DFT results

NiCu$_3$P$_2$ (#224) | a learned potential, quasi-harmonic to first order, on a structure that the potential relaxed and DFT didn't | mean linear thermal expansion at 300 K by a learned potential 14.7 10⁻⁶/K | mean linear thermal expansion from 300 to 1000 K by a learned potential 15.6 10⁻⁶/K | mean Grüneisen parameter at 300 K by a learned potential 2.03 | thermal pressure coefficient at 300 K by a learned potential 5.86 MPa/K | thermal expansion along a at 300 K by a learned potential 14.7 10⁻⁶/K | thermal expansion along b at 300 K by a learned potential 14.7 10⁻⁶/K
gamma-lithium iron dioxide (#141) | a learned potential, quasi-harmonic to first order, on a structure that the potential relaxed and DFT didn't | mean linear thermal expansion at 300 K by a learned potential 14.6 10⁻⁶/K | mean Grüneisen parameter at 300 K by a learned potential 1.57 | thermal pressure coefficient at 300 K by a learned potential 5.63 MPa/K | thermal expansion along a at 300 K by a learned potential 6.5 10⁻⁶/K | thermal expansion along b at 300 K by a learned potential 6.5 10⁻⁶/K | thermal expansion along c at 300 K by a learned potential 30.7 10⁻⁶/K
Er$_2$NiGe$_6$ (#38) | a learned potential, quasi-harmonic to first order, on a structure that the potential relaxed and DFT didn't | mean linear thermal expansion at 300 K by a learned potential 13.5 10⁻⁶/K | mean Grüneisen parameter at 300 K by a learned potential 1.74 | thermal pressure coefficient at 300 K by a learned potential 3.69 MPa/K | thermal expansion along a at 300 K by a learned potential 18.8 10⁻⁶/K | thermal expansion along b at 300 K by a learned potential 14.7 10⁻⁶/K | thermal expansion along c at 300 K by a learned potential 6.8 10⁻⁶/K
TaOsSb (#216) | PET-OMat, quasi-harmonic to first order (on a structure that the potential relaxed and DFT didn't) | mean linear thermal expansion at 300 K by a learned potential 6.2 10⁻⁶/K | mean linear thermal expansion from 300 to 1000 K by a learned potential 6.4 10⁻⁶/K | mean Grüneisen parameter at 300 K by a learned potential 1.73 | thermal expansion along a at 300 K by a learned potential 6.2 10⁻⁶/K | thermal expansion along b at 300 K by a learned potential 6.2 10⁻⁶/K | thermal expansion along c at 300 K by a learned potential 6.2 10⁻⁶/K
Nb$_5$Ga$_4$ (#193) | a learned potential, quasi-harmonic to first order, on a structure that the potential relaxed and DFT didn't | mean linear thermal expansion at 300 K by a learned potential 7.6 10⁻⁶/K | mean linear thermal expansion from 300 to 1000 K by a learned potential 7.9 10⁻⁶/K | mean Grüneisen parameter at 300 K by a learned potential 1.62 | thermal pressure coefficient at 300 K by a learned potential 3.80 MPa/K | thermal expansion along a at 300 K by a learned potential 7.6 10⁻⁶/K | thermal expansion along b at 300 K by a learned potential 7.6 10⁻⁶/K
Lu$_2$Ni$_3$Zn$_{14}$ (#166) | a learned potential, quasi-harmonic to first order, on a structure that the potential relaxed and DFT didn't | mean linear thermal expansion at 300 K by a learned potential 16.9 10⁻⁶/K | mean linear thermal expansion from 300 to 1000 K by a learned potential 17.5 10⁻⁶/K | mean Grüneisen parameter at 300 K by a learned potential 1.91 | thermal pressure coefficient at 300 K by a learned potential 5.09 MPa/K | thermal expansion along a at 300 K by a learned potential 16.9 10⁻⁶/K | thermal expansion along b at 300 K by a learned potential 16.9 10⁻⁶/K
DyMg5CuAg3 (R3m) | a learned potential, quasi-harmonic to first order, on a structure that the potential relaxed and DFT didn't | mean linear thermal expansion at 300 K by a learned potential 20.6 10⁻⁶/K | mean Grüneisen parameter at 300 K by a learned potential 1.76 | thermal pressure coefficient at 300 K by a learned potential 3.57 MPa/K | thermal expansion along a at 300 K by a learned potential 15.7 10⁻⁶/K | thermal expansion along b at 300 K by a learned potential 15.7 10⁻⁶/K | thermal expansion along c at 300 K by a learned potential 30.4 10⁻⁶/K
T′-samarium copper oxide (#139) | a learned potential, quasi-harmonic to first order, on a structure that the potential relaxed and DFT didn't | mean linear thermal expansion at 300 K by a learned potential 11.2 10⁻⁶/K | mean linear thermal expansion from 300 to 1000 K by a learned potential 12.4 10⁻⁶/K | mean Grüneisen parameter at 300 K by a learned potential 1.93 | thermal pressure coefficient at 300 K by a learned potential 5.16 MPa/K | thermal expansion along a at 300 K by a learned potential 9.1 10⁻⁶/K | thermal expansion along b at 300 K by a learned potential 9.1 10⁻⁶/K [expt.: linear thermal expansion coefficient = 12.6 10⁻⁶/K (polycrystal, 298 to 1173 K, dilatometry in air), linear thermal expansion coefficient = 11.5 10⁻⁶/K (in the basal plane, 298 to 1123 K, high-temperature powder XRD)]